First-principles data

Compound & Symmetry & Case & Functional & Remark & Result & expt. \\
\hline
Ag2GeS3 & Cc & - & r2SCAN & - & effective mass of electrons 0.16 m0 & - \\
MoW$_{3}$O$_{12}$ & Pmmm & under biaxial strain of +0.8% in the (010) plane & PET-MAD-S 1.6 (machine-learned potential) & - & strain-induced change in total energy 2.064 meV/atom; direction-averaged in-plane stress σ$_{ip}$ (positive for tension) 3.042 GPa & - \\
Sb$_{2}$STe$_{2}$ & C2/m & - & rev-vdW-DF2 & - & mean atomic volume 32.5 Å³ per atom & - \\
Ni$_{2}$PdB & Cmcm & under biaxial strain of +1% in the (001) plane & r²SCAN-L & - & electronic density of states near the Fermi level (within about 0.2 eV) 0.638 states/eV per atom & - \\
CuUGe & P$\bar{6}$m2 & - & HSE06 & - & calculated band-gap energy 0.00 eV & - \\
A15 IrCr$_{3}$ & - & (001) biaxial strain, ε$_{∥}$ = +3%, ε$_{⊥}$ = 0 & r²SCAN+rVV10 & - & electronic density of states near the Fermi level (within about 0.2 eV) 1.545 states/eV per atom; strain-induced change in total energy 44.36 meV/atom; direction-averaged in-plane stress σ$_{ip}$ (positive for tension) 17.98 GPa & - \\
Al$_{2}$In$_{3}$N$_{2}$P$_{3}$ & R3m & under biaxial strain of -2% in the (0001) plane & PET-MAD-S 1.6 (machine-learned potential) & - & mean atomic volume 18.7 Å³ per atom & - \\
WO$_{2}$ & Pbcn & - & AM05 & - & electronic density of states near the Fermi level (within about 0.4 eV) 0.308 states/eV per atom & - \\
Hf2MnCo3 & R-3m & -1.5% biaxial strain in the (0001) plane, other dimensions held & OFR2 & - & electronic density of states near the Fermi level (within about 0.2 eV) 1.115 states/eV per atom; spin polarisation near the Fermi level 1.77 %; maximum local spin moment 2.113 μB & - \\
delafossite CoPtO$_{2}$ & - & sheared by +2.25% between the [1$\bar{1}$00] and [0001] axes & r2SCAN & - & electronic density of states near the Fermi level (within about 0.2 eV) 0.119 states/eV per atom; strain-induced change in total energy 1.390 meV/atom; stress in shear 1.938 GPa & - \\
CuSc$_{2}$C$_{2}$ & C2/m & - & PBEsol & doubtful: two programs disagree under PBEsol & power reflection coefficient at 589 nm 39.95 %; real part of the complex refractive index at 589 nm 2.691; k (589 nm) 2.074 & - \\
In$_{3}$Sc$_{4}$N$_{7}$ & I4/mmm & ordered I4/mmm structure with 57% unlike-atom pairs & vdW-DF-C09 & - & hole effective mass (harmonic mean over directions) 0.554 m0 & - \\
Fe$_{2}$SrSe$_{4}$ & I4/m & (001) biaxial strain, ε$_{∥}$ = +2.4%, ε$_{⊥}$ = 0 & PBEsol & - & average nearest-neighbor distance ⟨d$_{NN}$⟩ 2.395 angstrom; minimum first-shell distance around Se 2.245 angstrom; maximum first-shell bond length around selenium 2.245 angstrom & - \\
C50H56F4N4S2 & P-1 & - & HSE06+D3(BJ) & - & calculated band-gap energy 0.74 eV & - \\
Li3TaO4 & I-43m & - & HSE06 & - & calculated minimum direct band gap 6.139 eV; isotropic shear modulus μ (Hill approximation) 66.84 GPa; E$_{VRH}$ 165.6 GPa; elastic stiffness coefficient c$_{11}$ 160.8 GPa; elastic stiffness coefficient c$_{12}$ 78.25 GPa; elastic stiffness coefficient c$_{44}$ 92.36 GPa & Li3TaO4 (alloy, Fm-3m): smallest direct gap = 4.95 eV (diffuse reflectance) \\
Ag$_{3}$Ni$_{4}$Co & P4mm & under biaxial strain of +3% in the (100) plane & r2SCAN & - & electronic density of states near the Fermi level (within about 0.2 eV) 0.833 states/eV per atom; spin polarisation near the Fermi level -63.93 %; maximum local spin moment 2.045 μB & - \\